Within PET-OMat-S (machine-learned potential), orthorhombic HfTaTi₂O₈ (Pmmm) is found to have a K_0 of 209 GPa. trigonal ZrSnS₃Se (P3m1) was studied in rVV10, where its cell length a equals 3.750 angstrom, its unit cell dimension c equals 11.95 angstrom, its mass per unit volume equals 4.393 g/cm³ and its mean nearest-neighbor separation equals 2.628 angstrom. Within PBE, trigonal MgMn₂Te₃ (P3̄m1) is found to have a ΔH_f of -0.4 eV/atom. trigonal ZrTiSe₄ (P3̄m1) was studied in r²SCAN+rVV10, where its density of states within about 0.2 eV of the Fermi energy equals 0.135 states/eV per atom. tetragonal Al₂Pt (I4/mcm) was studied in MACE-MPA-0 (machine-learned potential), where its V/N equals 16 A^3/atom. Measurements on Al2Pt (Fm-3m) find a volume of 17.20 Å³/atom (diffraction). CaVS3 (P4mm) (spins ferromagnetic) was studied in LDA, where its maximum spin magnetic moment on a single atom equals 1.174 μB. orthorhombic SbTaO₄ (Cmmm) was studied in PBE, where its calculated minimum direct energy gap equals 0.961 eV. Experiment gives SbTaO4 (Pna21) a band gap of 3.7 eV (powder, diffuse reflectance). Within PBE, orthorhombic MgSnTa₂O₈ (Amm2) ((010) in-plane biaxial strain of +1%) is found to have a calculated band gap E_g of 2.3 eV. tetragonal K₂OsMoO₆ (P4/mmm) was studied in PBE, where its K_0 equals 189 GPa. hexagonal CsRb₂Ni₂F₉ (P6₃/mmc) was studied in PBE+U, where its magnetic moment equals 0.4 μB/atom. Within PBE, RbCuMnS2 (I-4m2) (-3% biaxial strain in the (001) plane) is found to have a cell length a of 3.880 angstrom, a unit cell dimension c of 14.14 angstrom, a mass per unit volume of 4.183 g/cm³, a mean nearest-neighbor separation of 2.619 angstrom, a shortest S–neighbor distance in the first coordination shell of 2.409 angstrom and a longest S–X distance (X = first-shell neighbor) of 2.409 angstrom. tetragonal V₉Ge₂Si (P4̄m2) was studied in PBE, where its magnetic moment equals 0.0 μB/atom. Within SevenNet-0 (machine-learned potential), orthorhombic GeZr₃O₈ (Pmm2) is found to have a softest optical mode frequency at q = 0 (negative if unstable) of 56.94 cm⁻¹. Ge was studied in LDA, where its V/N equals 22 A^3/atom. When it is measured, the volume is 22.63 Å³/atom (298 K, diffraction). Cd2SeTe (P-4m2) (-1.6% biaxial strain in the (001) plane) was studied in PBEsol, where its ε_⊥ (normal to the (001) plane) equals 2.244 %. Al2NP (Ima2) was studied in r²SCAN, where its ΔH_f equals -0.8 eV/atom. Within MACE-MPA-0 (machine-learned potential), rhombohedral SnSi₄Ge₅ (R3m) ((0001) in-plane biaxial strain of -1%) is found to have a V/N of 23 A^3/atom. tetragonal LiZnPS₄ (I4̄) was studied in HSE06, where its calculated minimum direct energy gap equals 4.238 eV. Within BKS (force field), monoclinic SiO₂ (C2) is found to have a V/N of 18 A^3/atom. Experiment gives SiO2 (P3221) a volume of 13.03 Å³/atom (diffraction). ZrTaWN3 (P3m1) was studied in r²SCAN, where its density of states within about 0.2 eV of the Fermi energy equals 0.432 states/eV per atom. tetragonal NaBiS₂ (P4/mmm) was studied in LDA, where its V/N equals 22 A^3/atom. trigonal Ga₂NAs (P3m1) was studied in PBE, where its density of states within about 0.2 eV of the Fermi energy equals 0.147 states/eV per atom. Within PBEsol, orthorhombic NaH₂N (+4.5% strain along [001], no Poisson relaxation) is found to have an ε_s of 5. Within LDA, a nanosheet of VTe₂ (remark: doubtful) is found to have a magnetic moment of 0.0 μB/atom.